Calculated properties

Compound  Space group  Case  Functional  Remark  Result  measured
Fe5 Mn3 Nb8  Pm-3m, cubic  -  DFT-r2SCAN  -  net magnetic moment μ 0.37 μ_B/atom  -
Ba1 Dy2 Ni1 O5  Immm, orthorhombic  -  PBEsol+DMFT  -  max. long-lived d moment (PM state) 1.829 Bohr magnetons; max. d-shell μ_inst 1.883 Bohr magnetons  -
Pd2 W1  Immm, orthorhombic  (100)-oriented surface, t_film = 4.1 Å  r²SCAN+SOC  doubtful: it includes the strain energy of another functional's geometry  specific surface energy 2.46 J/m2  -
ordered Cd0.75Zn0.25S  Amm2, orthorhombic  -  DFT-HSE06  -  length of lattice vector a 4.071 Å; lattice constant b 8.166 Å; lattice parameter c 11.57 Å  -
Al2 Mg2 S2 Se3  P-3m1, trigonal  -  rMGGAC  -  harmonic average of the effective mass of holes over crystal directions 0.643 m0  -
TiNbNi2  Imma  -  DFT-HSE06  -  calculated band gap E_g 0.00 eV  -
Al1 Pd2  Pnma, orthorhombic  substitutional gallium on the palladium site (Ga_Pd) (site 2 of 2), sublattice concentration 1/16  DFT-HSE06  -  N(E) within ~0.4 eV of E_F 0.203 states/eV per atom  -
Br1 Cl2 Sc1  C2/m, monoclinic  -  PET-MAD-S 1.6+D3(BJ) (machine-learned potential)  -  Voigt–Reuss–Hill shear modulus 5.84 GPa; Young's modulus E in the Hill approximation 15.51 GPa; Poisson's ratio from the Hill-averaged bulk and shear moduli 0.329  -
ordered In0.2Ga0.8P0.4Sb0.6  R3m, rhombohedral  (11-20)-oriented surface, t_film = 4.2 Å  DFT-r2SCAN  -  CBM depth below vacuum 3.72 eV  -
In3 La5  I4/mcm, tetragonal  -  r²SCAN+SOC  doubtful: it includes the strain energy of another functional's geometry  formation energy per atom -0.55 eV atom⁻¹  -
C1 Si6 Sn5  C2, monoclinic  -  DFT-r2SCAN  -  average volume per atom 23.4 Å³ per atom  -
Na2 O4 P1 Tl1  I-42m, tetragonal  (100)-oriented surface, t_film = 8.4 Å  PBEsol+D3(BJ)  -  CBM depth below vacuum 3.38 eV  -
Ag3Al  C2/c  Au substituting for Ag (next to 8 Ag and 4 Al), 1 in 24  DFT-r2SCAN  -  ΔE_sub -0.45 eV  -
Ag2HgO4  I41/a  -  DFT-PBEsol  -  average volume per atom 12.7 Å³ per atom  -
La2Pd6In  P-3m1  -  DFT-PBEsol  -  average volume per atom 19.5 Å³ per atom  -
CuPt-ordered InP0.5As0.5  -  substitutional gallium on the indium site (Ga_In) (next to 3 As and 1 P), sublattice concentration 1/14  DFT-HSE06  -  calculated largest spacing between adjacent energy levels near the Fermi level 0.868 eV; calculated E_gap (HOMO-LUMO) 0.868 eV  -
MgZrRhIn  F-43m  -  LDA+SOC  -  average volume per atom 17.1 Å³ per atom  -
famatinite-type Cu3AsSe4  -  substitutional iodine on the selenium site (I_Se), sublattice concentration 1/16  SOGGA11  -  N(E) within ~0.4 eV of E_F 0.449 states/eV per atom  -
B2 Mo1 Ni1  P2_1/m, monoclinic  (010)-oriented surface, t_film = 4.5 Å  DFT-HSE06  -  N(E) within ~0.2 eV of E_F 0.252 states/eV per atom  -
La1 Pt2 Y1  Amm2, orthorhombic  (010)-oriented surface, t_film = 3.8 Å  HISS  -  calculated band gap E_g 0.00 eV  -
Pd1 Sb1 Sr1  P6_3/mmc, hexagonal  (11-20)-oriented surface, t_film = 11.2 Å  BEEF-vdW  -  calculated band gap E_g 0.00 eV  -
Ag1 Zn2 Zr1  P4/mmm, tetragonal  substitutional aluminum on the zinc site (Al_Zn), sublattice concentration 1/16  DFT-r2SCAN  -  length of lattice vector a 3.106 Å; lattice parameter c 7.022 Å; average distance from the dopant site to its 13 nearest neighbors 2.935 Å; change in average atomic volume 0.280 %  -
Nb2 O8 Ti1 V1  Imm2, orthorhombic  (100)-oriented surface, t_film = 10.0 Å  DFT-PBEsol  doubtful: a label or description may not fit the structure that was computed  N(E) within ~0.2 eV of E_F 0.289 states/eV per atom; electron spin polarization in an energy window around E_F 44.24 %; largest atomic spin magnetic moment 1.528 Bohr magnetons  -
Fe1 Ni5 Pt6  Cmmm, orthorhombic  neutral platinum monovacancy (V_Pt) (next to 1 Fe, 7 Ni and 4 Pt), 36-atom supercell, referenced to the pure elements  r²SCAN+rVV10  doubtful: it includes the strain energy of another functional's geometry  E_f 2.15 eV  -
Al5 In1 P6  C222, orthorhombic  neutral aluminum monovacancy (V_Al) (site 3 of 3), 24-atom supercell, referenced to the pure elements  revTPSS  doubtful: it includes the strain energy of another functional's geometry  E_f 4.85 eV  -
Ce1 Cu2 Si2  I4/mmm, tetragonal  -  DFT-r2SCAN  -  average volume per atom 16.1 Å³ per atom  volume 16.59 Å³/atom (198 K, diffraction)
Al5 Ir1 Rh4  P4/mmm, tetragonal  neutral aluminum-on-iridium antisite defect (Al_Ir), supercell size: 40 atoms  BEEF-vdW  -  N(E) within ~0.4 eV of E_F 0.356 states/eV per atom  -
tetragonal PTO  P4mm, tetragonal  substitutional strontium on the titanium site (Sr_Ti), sublattice concentration 1/8  DFT-r2SCAN  -  ΔE_sub 5.89 eV  -
NiTi  Pnma  (010) surface, 8.1 Å film  r²SCAN+rVV10  -  WF 4.50 eV  -
ordered Sn0.8Ge0.2Te  C2/m, monoclinic  neutral tin-on-tellurium antisite defect (Sn_Te) (site 3 of 3), 30-atom supercell, referenced to the pure elements  DFT-HSE06  doubtful: it includes the strain energy of another functional's geometry  E_f 1.41 eV  -
Cd5ZnS5Se  Cm  As substituting for S (site 1 of 5), 10% As  DFT-r2SCAN  -  length of lattice vector a 15.36 Å; lattice constant b 4.070 Å; lattice parameter c 9.983 Å; average distance from the dopant site to its 4 nearest neighbors 2.549 Å; change in average atomic volume 0.917 %  -
Mg14InSn  P4/mmm  neutral N interstitial, 32-atom cell, from the pure elements  TM  doubtful: it includes the strain energy of another functional's geometry  E_f -1.47 eV  -